DFT results

tetragonal TaZrScO₆ (P4₂nm, #102)
functional: HSE06
volume: 12 Å³/atom

SnGe5 (Imm2), +4.5% biaxial strain in the (010) plane, other dimensions held
functional: PBEsol
remark: without LO-TO splitting
highest zone-center phonon: 246 cm-1

hexagonal AgMgSb (P6₃mc, #186)
functional: PET-OMAD-S (machine-learned potential)
volume: 22 Å³/atom
measured: AgMgSb (I-4c2): volume 22.27 Å³/atom (diffraction)

tetragonal CaBa₄Te₅ (I4/mmm, #139)
functional: PET-OMat-S (machine-learned potential)
remark: without LO-TO splitting
highest zone-center phonon: 158 cm-1

rhombohedral Sn₂Zn₂MgSe₅ (R3m, #160)
functional: r2SCAN
lowest optical phonon at the zone centre (negative if imaginary): -48.45 cm⁻¹

cubic TaInO₄ (F4̄3m, #216)
functional: DSH
theoretical band gap: 8.9 eV

monoclinic Mg₄CdS₂Te₃ (Cm, #8)
functional: SOGGA
formation energy: -0.8 eV/atom

tetragonal In₂Co (I4/mcm, #140)
functional: N12
formation energy: -0.1 eV/atom

monoclinic Bi₆La₃SbAs₂ (C2/m, #12), under biaxial strain of -1% in the (010) plane
functional: r2SCAN+SOC
density of states within about 0.4 eV of the Fermi level: 0.576 states/eV per atom

BiAgCs₂Br₆ double perovskite
functional: TASK
electron effective mass: 0.31 m_e

monoclinic HgSnCd₂S₂Te₂ (Cm, #8)
functional: PBEsol
formation energy: -0.3 eV/atom

orthorhombic InSBr (Pmn2₁, #31)
functional: HSE06+D3
theoretical smallest direct gap: 2.783 eV